At the PBE level, Ni3In2Bi2 (C2/m, No. 12) (+2.4% biaxial strain in the (010) plane) shows a computed band gap of 0.00 eV.
According to LAK, W4MoCAs4 (P3m1, No. 156) (-2.25% biaxial strain in the (11-20) plane) has a density of states within about 0.2 eV of the Fermi energy of 0.331 states/eV per atom.
At the GLLB-SC level, SiO2 (C2/c) shows a m_e* of 0.58 m0. In experiments on SiO2 (amorphous), the electron mass is 0.5 m_e (film, tunnelling effective mass, thermally grown thin oxide, Fowler-Nordheim tunnelling).
According to PBE, Zr2GeSiO8 (C2, No. 5) (remark: doubtful: it includes the strain energy of another functional's geometry) has a formation energy per atom of -2.69 eV/atom.
At the PBEsol level, InAgAu2Sn2 (Immm) shows a mass per unit volume of 11.19 g cm⁻³, a ⟨d_NN⟩ of 2.848 Å, a unit cell dimension a of 4.025 Å, a cell length b of 4.093 Å, a lattice parameter c of 15.39 Å and a mean distance between the silver site and the 8 closest atoms of 2.896 Å.
At the PBEsol level, PdNi3Ge4 (Pm, No. 6) (-3% uniaxial strain along [100]) shows a computed band gap of 0.00 eV.
According to r2SCAN, Cu2PdSn (Fm-3m) (remark: doubtful) has a density of states within about 0.2 eV of the Fermi energy of 0.314 states/eV per atom and a Fermi-surface average of v_F of 10.36 10⁵ m/s.
According to PET-OMat-S (machine-learned potential), Sn2PbSeTe2 (P3m1, No. 156) has a min. optical phonon freq. at Γ (imag. as negative) of 32.68 1/cm.
At the r2SCAN+rVV10 level, graphite (carbon) (P63/mmc, No. 194) (-0.5% biaxial strain in the (0001) plane) shows a strain perpendicular to the (0001) plane of -0.115 %.
At the PBEsol level, AuAg2CuIn12 (Pmm2, No. 25) (+0.8% biaxial strain in the (100) plane) shows a computed band gap of 0.00 eV.
According to PBE, CsFeS2 (Immm, No. 71) (remark: doubtful: it relaxed to a cell whose proportions differ from the given one's by over 8%) has a m_e* of 3.08 m0.
At the r2SCAN level, HZO (Pc, No. 7) (+1% biaxial strain in the (100) plane) shows a m_e* of 1.29 m0.
According to PBEsol, LaFe4Sb12 (Im-3, No. 204) has a formation energy per atom of -0.29 eV/atom.
At the LDA level, RbAsF6 (R-3) shows a V/N of 13.7 Å^3/atom.
According to PBE, TaTiRe2 (P2/m, No. 10) (-1.5% biaxial strain in the (001) plane) has a maximum first-shell Ti–neighbour separation r_max of 2.814 Å and a strain perpendicular to the (001) plane of 1.649 %.
At the PBE level, ScCrC2 (Cmcm) shows a net magnetic moment μ of 0.00 μB/atom.
According to PBE, Au2GaAl3 (Pmmm, No. 47) (at 3 GPa) has a V/N of 18.7 Å^3/atom.
At the PBE level, HfPt2Se6 (C2/m, No. 12) (remark: doubtful: it includes the strain energy of another functional's geometry) shows a formation energy per atom of -0.65 eV/atom.
According to r2SCAN, SnSiGeO6 (P1) (-4.5% biaxial strain in the (001) plane) has a maximum first-shell Ge–neighbour separation r_max of 1.753 Å and a strain perpendicular to the (001) plane of 2.347 %.
At the PBE level, m-hafnium oxide (+3.6% shear strain between [100] and [010]) shows a directional harmonic mean hole mass ⟨1/m_h*⟩⁻¹ of 2.401 m0, a strain energy of 6.189 meV/atom and a shear stress τ of 4.702 GPa.
At the r2SCAN level, silicon disulfide (P6222, No. 180) shows a directional harmonic mean hole mass ⟨1/m_h*⟩⁻¹ of 0.961 m0.
According to GFN1-xTB (tight binding), an atomically thin sheet of lead selenide (+1.2% biaxial strain in its plane) has a strain energy of 3.739 meV/atom and an average in-plane stress σ_2D (+ tensile, − compressive) of 1.158 N/m.
According to PBE, K2NaCl3 (P-3m1, No. 164) (+1.2% biaxial strain in the (0001) plane) (remark: without LO-TO splitting) has a top zone-centre optical mode of 192 1/cm.
According to vdW-DF2, MoSSe (Cm, No. 8) has a computed band gap of 0.70 eV. Experimentally, MoSSe (Janus 1H monolayer, P3m1) has an optical gap of 1.75 eV (monolayer, 77 K, photoluminescence).